First-principles data

We ran PW91 on the lithium cobalt manganese oxide Li2CoMnO4 in I-4m2 and found that its volume is 8.5 Å³ per atom.

When TaNb2CN2 in Immm (+1% uniaxial strain along [010]) is calculated with GGA-PBEsol, the volume is 10.8 Å³ per atom.

We ran GGA-PBE on ScBi2AlO6 in R3 (+1% biaxial strain in the (0001) plane) and found that its volume is 13.0 Å³ per atom.

We ran GGA-PBEsol on the mercury zinc selenide HgZnSe2 in R3m (+2% (0001) biaxial strain) and found that its volume is 26.1 Å³ per atom.

When hcp Co in P63/mmc (-1.6% biaxial strain in the (0001) plane) is calculated with PET-OMat-S (machine-learned potential), the volume is 10.5 Å³ per atom. As measured, unstrained Co (P63/mmc) has a volume of 11.08 Å³/atom (diffraction).

We ran GGA-PBEsol on PtAl3 in P4/mmm and found that its volume is 15.4 Å³ per atom.

When the Nb-Mo compound NbMo in Cmmm (+3% (100) biaxial strain) is calculated with r²SCAN, the volume is 17.3 Å³ per atom.

When GePb2Sn in P3m1 is calculated with r²SCAN, the volume is 35.1 Å³ per atom.

We ran EAM (force field) on FeCo2 in I4/mmm and found that its volume is 11.3 Å³ per atom.

We ran GFN1-xTB (tight binding) on Al3As2InP2 in Pmm2 and found that its volume is 22.7 Å³ per atom.

We ran GGA-PBEsol on ScAl3O6 in R-3 and found that its volume is 9.3 Å³ per atom.

When C2Ge2Si3Sn in P3m1 is calculated with r²SCAN, the volume is 17.0 Å³ per atom.

We ran GGA-PBE on Bi2NPPb4 in Amm2 and found that its volume is 27.7 Å³ per atom.

We ran r²SCAN on B2 RuAl in Pm-3m (+2.4% uniaxial strain along [110]) and found that its volume is 13.4 Å³ per atom. Measurements on unstrained RuAl (Pm-3m) find a volume of 13.39 Å³/atom (diffraction).

When the cadmium telluride CdTe in P6_3mc is calculated with GGA-PBEsol, the volume is 34.3 Å³ per atom. Experiment gives CdTe (F-43m) a volume of 34.01 Å³/atom (diffraction).

We ran PBE+D3(BJ) on CdI2-type Se2Sn (at p = 2 GPa) and found that its volume is 24.2 Å³ per atom. When Se2Sn (P-3m1) at ambient pressure is measured, the volume is 25.64 Å³/atom (diffraction).